With DFT (r2SCAN), we obtain for AlB3N4 [P-4m2] (at 12 GPa) (remark: without LO-TO splitting) an ω_max(Γ) of 1220 cm-1.
With hybrid DFT (HSE06), we obtain for hexagonal ordered Ge₀.₂₅Si₀.₇₅ [#187] (remark: without LO-TO splitting) an ω_max(Γ) of 509 cm-1. Experimentally, Ge0.25Si0.75 (diamond-type random alloy, Fd-3m) has a highest zone-centre phonon of 502 cm⁻¹ (film, 300 K, Raman scattering).
With MACE-MPA-0 (machine-learned potential), we obtain for LaHgHfBi3 [P21/m] (remark: without LO-TO splitting) an ω_max(Γ) of 120 cm-1.
With hybrid DFT (HSE06), we obtain for orthorhombic MnCdTe₂ [#25] (remark: not the ground state; without LO-TO splitting) an ω_max(Γ) of 199 cm-1.
Calculations on PdSi2 [Fm-3m] with DFT-PBEsol (remark: without LO-TO splitting) yield an ω_max(Γ) of 271 cm-1.
With DFT-PBEsol, we obtain for orthorhombic Ga₆InAs₅Sb₂ [#44] (+1% biaxial strain parallel to (001)) (remark: without LO-TO splitting) an ω_max(Γ) of 254 cm-1.
Calculations on monoclinic Al₃CuIrAg [#10] with DFT-PBEsol (remark: without LO-TO splitting) yield an ω_max(Γ) of 358 cm-1.
Calculations on rhombohedral ordered GaTe₀.₅S₀.₅ [#160] with PET-OMat-S+D3(BJ) (machine-learned potential) (remark: without LO-TO splitting) yield an ω_max(Γ) of 303 cm-1.
Calculations on trigonal Mg₂CaP₂O₈ [#147] with DFT-PBEsol (remark: without LO-TO splitting) yield an ω_max(Γ) of 1173 cm-1.
With DFT (r2SCAN), we obtain for Li3CeBi2 [P-3m1] (-1.5% biaxial strain in the (10-10) plane) (remark: without LO-TO splitting) an ω_max(Γ) of 363 cm-1.
With DFT-PBEsol, we obtain for NbAuAl [P63/mmc] (remark: without LO-TO splitting) an ω_max(Γ) of 331 cm-1.
With SevenNet-l3i5 (machine-learned potential), we obtain for trigonal TiWSi₃C₅ [#156] (-0.8% axial strain in the [11-20] direction) (remark: without LO-TO splitting) an ω_max(Γ) of 818 cm-1.
Calculations on cubic ordered Mg₀.₅Zn₀.₅Lu [#225] with DFT-PBEsol (remark: without LO-TO splitting) yield an ω_max(Γ) of 244 cm-1.
With hybrid DFT (HSE06), we obtain for trigonal In₄N₃P [#156] (remark: without LO-TO splitting) an ω_max(Γ) of 571 cm-1.
With r2SCAN+D3(BJ)-ATM, we obtain for hexagonal TlKO₂ [#194] (remark: without LO-TO splitting) an ω_max(Γ) of 446 cm-1.
With PET-MAD-S 1.6 (machine-learned potential), we obtain for rhombohedral BiNa₂CsBr₆ [#146] (remark: without LO-TO splitting) an ω_max(Γ) of 170 cm-1.
Calculations on LiBa2AgAs2 [P-6m2] with DFT-PBEsol (remark: without LO-TO splitting) yield an ω_max(Γ) of 347 cm-1.
With DFT-PBEsol, we obtain for Mg2CdO3 [Cmcm] (remark: without LO-TO splitting) an ω_max(Γ) of 536 cm-1.
With SevenNet-0+D3(BJ) (machine-learned potential), we obtain for antifluorite Mg₂C (+3% biaxial strain parallel to (001)) (remark: without LO-TO splitting) an ω_max(Γ) of 478 cm-1.
Calculations on orthorhombic CuSr₂O₃ [#71] (-2% biaxial strain parallel to (010)) with hybrid DFT (HSE06) (remark: without LO-TO splitting) yield an ω_max(Γ) of 527 cm-1.
Calculations on MgCd2HgSe4 [I-42m] (+1.2% biaxial strain in the (001) plane) with PET-MAD-S 1.6 (machine-learned potential) (remark: without LO-TO splitting) yield an ω_max(Γ) of 277 cm-1.
Calculations on tetragonal K₂RbOCl [#127] with DFT-PBEsol (remark: without LO-TO splitting) yield an ω_max(Γ) of 289 cm-1.
Calculations on rhombohedral ordered Cd₀.₄Zn₀.₆Se₀.₂Te₀.₈ [#160] with PET-OMAD-S+D3(BJ) (machine-learned potential) (remark: without LO-TO splitting) yield an ω_max(Γ) of 209 cm-1.
Calculations on orthorhombic Al₆Ga₃ZrHf₂ [#69] with DFT (r2SCAN) (remark: without LO-TO splitting) yield an ω_max(Γ) of 341 cm-1.